Compound, Symmetry, Case, Method, Remark, Result, measured
SnHfSe2Te2, "Cm, No. 8", -, HISS, -, theoretical bandgap energy 0.00 eV, -
ordered WSi1.5Ge0.5, "Amm2, No. 38", "under uniaxial strain of +2.4% in the [100] direction, other dimensions fixed", BLYP, -, DOS within ~0.2 eV of EF 0.109 states/eV per atom, -
SnSi5N8, Pm, +6.75% shear strain between [010] and [001], G0W0+BSE, -, optical transition energy (median) 9.315 eV, -
C4H10N4Se2, P21/c, -, r²SCAN+D3(BJ), -, electron band mass 1.13 mₑ, -
WTiRb2N4, "I-4, No. 82", -, DFT-PBEsol, -, electron band mass 0.57 mₑ, -
PF3, "Ama2, No. 40", -, HSE06+D3, -, theoretical bandgap energy 7.28 eV, -
ordered Zn0.5Cd0.5S2, "P2_1/c, No. 14", -, DFT-r2SCAN, -, hole effective mass (harmonic mean over directions) 0.484 mₑ, -
In2GaN3, "Imm2, No. 44", -, DFT-r2SCAN, -, density ρ 6.687 g cm⁻³; mean distance to the closest neighbouring atom 2.024 Å; a 3.405 Å; b-axis lattice constant 10.27 Å; c 4.850 Å; mean distance d_avg of the 4 nearest atoms from the In site 2.158 Å, -
SrPbH2O2ClBr, P3m1, +0.8% uniaxial strain along [11-20], MS1, -, hole effective mass (harmonic mean over directions) 1.830 mₑ; E_strain 0.115 meV per atom; axial stress under uniaxial loading (tensile positive) 0.336 GPa, -
Ag2Au5Mn, "I4/mmm, No. 139", -, DFT-PBEsol, -, V/N 16.5 Å³ per atom, -
TaGeW2Si2, "Amm2, No. 38", pressure: 10 GPa, HSEsol, -, theoretical bandgap energy 0.00 eV, -
NiAg2GeSe4, "I-4, No. 82", ferromagnetic, HISS, doubtful, V/N 24.5 Å³ per atom, -
NbBiO4, "I4_1/amd, No. 141", -, DFT-r2SCAN, doubtful: two programs disagree under PBEsol, E_f -2.23 eV per atom, -
MgAsP, "C222, No. 21", strained +0.75% in shear between [001] and [010], DSH, -, theoretical minimum direct band gap 1.810 eV; optical transition energy (median) 4.880 eV, -
GdSH, "P-6m2, No. 187", -, DFT-PBEsol, -, E_f -1.64 eV per atom, -
cubic TiBaO3, -, -, RPA@r²SCAN, -, E_f -3.36 eV per atom, "TiBaO3 (P4mm): formation enthalpy -1660 kJ/mol, or -3.441 eV/atom (298 K, Barin's thermochemical tables)"
Mo4Bi3YN12, "C2, No. 5", -, DFT-HSE06, -, V/N 15.8 Å³ per atom, -
PdFeS2, "P-6m2, No. 187", uniaxial strain ε = -3% along [0001], DFT-HSE06, -, net spin moment 0.69 μB per atom, -
Sc3RhRu2Ge3, Amm2, -, AM05, -, DOS within ~0.2 eV of EF 0.446 states/eV per atom, -
Au4CdLi3Ba3, "Cm, No. 8", -, DFT-PBEsol, doubtful, V/N 25.3 Å³ per atom, -
Sc4Te3Se, Cmmm, "+2.4% uniaxial strain along [100], other dimensions held", PET-MAD-S 1.6 (machine-learned potential), -, E_strain 4.629 meV per atom; axial stress under uniaxial loading (tensile positive) 2.502 GPa, -
VTa2O6, "P4_2/mnm, No. 136", +2% (100) biaxial strain, DFT-r2SCAN, not the ground state, c 9.308 Å; density ρ 7.992 g cm⁻³; mean distance to the closest neighbouring atom 2.009 Å; distance from oxygen to the closest atom in its first coordination shell 1.990 Å; largest O–ligand distance in the first coordination shell 2.139 Å; lattice strain Δd/d0 of the (100) planes -2.483 %, "unstrained VTa2O6 (trirutile, P42/mnm): a = 4.758, c = 9.159 Å"
C22H25Br2NO2S2Si, "P-1, No. 2", -, RS-DDH, -, theoretical minimum direct band gap 3.427 eV, -
MgCdHgS3, Imm2, -, DFT-r2SCAN, -, V/N 24.7 Å³ per atom, -